DD-r2SCANH with spin-orbit coupling predicts that In5As3S3 in Pmm2 has a calculated bandgap of 1.2 eV. HSE06 hybrid DFT gives Hf3Ni3Sb4 in I-43d a calculated bandgap of 0.8 eV. HSE06 hybrid DFT predicts that Cd2MoO4(SeO3) in P21 has a calculated bandgap of 5.1 eV. HSE06 hybrid DFT gives Ag3ZnF6 in P21/c a calculated bandgap of 1.6 eV. HSE06 hybrid DFT predicts that monoclinic Mg₂WN₃ in C2/c has a calculated bandgap of 0.0 eV. HSE06 hybrid DFT gives orthorhombic Al₂GeO₅ in Cmcm a calculated bandgap of 6.0 eV. Measurements on SiTe (amorphous) find an optical gap of 1.24 eV (mobility edge to mobility edge transition, pump-probe reflectivity). HSE06 hybrid DFT predicts that rhombohedral SiTe in R3m has a calculated bandgap of 0.2 eV. Experimentally, Cu2GaAlTe4 (alloy, I-42d) has a band gap of 1.42 eV (nanostructure). r2SCAN meta-GGA gives tetragonal Cu₂GaAlTe₄ in I-4 a calculated bandgap of 1.0 eV. Experiment gives Ge(SeO3)2 (P21/c) a band gap of 5.27 eV (powder, optical diffuse reflectance). r2SCANh gives monoclinic Ge(SeO₃)₂ in P2₁/c a calculated bandgap of 5.8 eV. In experiments on SrGa2Te4 (I4/mcm), the band gap is 0.93 eV (powder, 295 K, diffuse reflectance). DD-RSH-CAM with spin-orbit coupling predicts that orthorhombic SrGa₂Te₄ in Cccm has a calculated bandgap of 1.1 eV. HSE06 hybrid DFT predicts that Ca2AsI in R-3m has a calculated bandgap of 2.3 eV. optB86b-vdW gives ZnGeO₃ ilmenite a calculated bandgap of 2.3 eV. DD-r2SCANH with spin-orbit coupling predicts that AgMgGaSe3 in I-42d has a calculated bandgap of 2.4 eV. HSE06 hybrid DFT gives BaSr3O4 in Cmmm a calculated bandgap of 4.2 eV. DD-r2SCANH with spin-orbit coupling gives SrLaMgTaO6 in Pc a calculated bandgap of 6.8 eV. r2SCAN meta-GGA gives tetragonal Ga₂TeS₂ in I4₁md a calculated bandgap of 2.5 eV.